BaPdGe (P213): theory against experiment

Lattice constant a: calculated: DFT (r2SCAN) 6.807 Å | expt.: 6.771 Å (single crystal, single-crystal X-ray diffraction)